Simulation summary

formula & symmetry & case & theory & result & measured \\
\hline
MgZnSe2 & P3m1 & - & DFT (PBEsol) & lattice constant a 4.087 Å; lattice constant c 6.713 Å & - \\
GaAlO3 & R-3 & - & DFT (PBEsol) & lattice constant a 4.888 Å; lattice constant c 13.26 Å; density 5.253 g/cm³; mean distance to the nearest neighbour 1.885 Å; shortest distance between two atoms 1.876 Å & - \\
C$_{3}$Ge$_{3}$Si$_{5}$Sn & Cm, #8 & P replacing Ge (site 2 of 3), with 16.7% phosphorus & DFT (r2SCAN) & lattice constant a 18.90 Å; lattice constant b 3.529 Å; lattice constant c 6.147 Å; mean distance from the doped site to its 4 nearest neighbours 2.382 Å; change in volume per atom -0.751 % & - \\
Fe$_{2}$O$_{3}$ & R-3c, #167 & - & DFT (PBE) & lattice constant a 4.772 Å; lattice constant c 13.31 Å & a = 5.035 Å (hematite, powder, natural sample, XRD Rietveld refinement) \\
Ge$_{3}$N$_{4}$ & I-43d, #220 & S replacing N, 1 in every 16 substituted & DFT (PBEsol) & lattice constant a 6.953 Å; mean distance from the doped site to its 3 nearest neighbours 2.254 Å; change in volume per atom 5.165 % & - \\
AsCuEu & P6$_{3}$/mmc, #194 & - & DFT-LDA & lattice constant a 4.105 Å; lattice constant c 7.940 Å & a = 4.26, c = 8.286 Å (hexagonal BeZrSi-type, single crystal, single-crystal X-ray diffraction) \\
MgPb$_{2}$S$_{2}$Se & P-3m1, #164 & (0001) biaxial strain ε$_{∥}$ = +3%, ordered-cell indexing & DFT (PBEsol) & lattice constant a 4.154 Å; lattice constant c 9.820 Å & - \\
O$_{2}$RhS$_{2}$W & Cmmm, #65 & - & DFT (PBEsol) & lattice constant a 6.681 Å; lattice constant b 7.969 Å; lattice constant c 3.166 Å; density 7.543 g/cm³; mean distance to the nearest neighbour 2.125 Å; shortest distance between two atoms 2.021 Å & - \\
rocksalt CaSe & Fm-3m, #225 & Cu replacing Ca, 1 in every 16 substituted & DFT (r2SCAN) & lattice constant a 5.938 Å; mean distance from the doped site to its 6 nearest neighbours 2.844 Å; change in volume per atom -0.285 % & - \\
ordered Hf$_{0.25}$Zr$_{0.5}$Ti$_{0.25}$N & P4/mmm, #123 & - & DFT (r2SCAN) & lattice constant a 4.500 Å; lattice constant c 4.500 Å & - \\
B11 AgTi & - & - & DFT (r2SCAN) & lattice constant a 2.900 Å; lattice constant c 8.150 Å & a = 2.903 Å \\
η-Hf$_{3}$N$_{2}$ & - & W replacing Hf (3-fold site), 1 in every 21 substituted & DFT (PBE) & lattice constant a 3.207 Å; lattice constant c 23.23 Å; mean distance from the doped site to its 3 nearest neighbours 2.281 Å; change in volume per atom -1.166 % & - \\
ordered PbS$_{0.5}$Se$_{0.5}$ & P4/mmm, #123 & - & DFT (PBEsol) & lattice constant a 4.249 Å; lattice constant c 6.004 Å; density 8.050 g/cm³; mean distance to the nearest neighbour 3.002 Å; shortest distance between two atoms 3.002 Å & - \\
anatase-type O$_{2}$Zr & I4$_{1}$/amd, #141 & - & DFT (PBEsol) & lattice constant a 3.999 Å; lattice constant c 10.65 Å & - \\
InAl3C3 & P-6m2 & N substituting for C (4-fold site), 8.33% N & DFT (PBEsol) & lattice constant a 3.385 Å; lattice constant c 9.439 Å; mean distance from the doped site to its 4 nearest neighbours 2.028 Å; change in volume per atom -1.008 % & - \\
eta2-AlCu & C2/m & Ag substituting for Cu (site 3 of 3), 1 in 15 & DFT-LDA & lattice constant a 11.91 Å; lattice constant b 4.034 Å; lattice constant c 6.824 Å; mean distance from the doped site to its 11 nearest neighbours 2.621 Å; change in volume per atom 1.770 % & - \\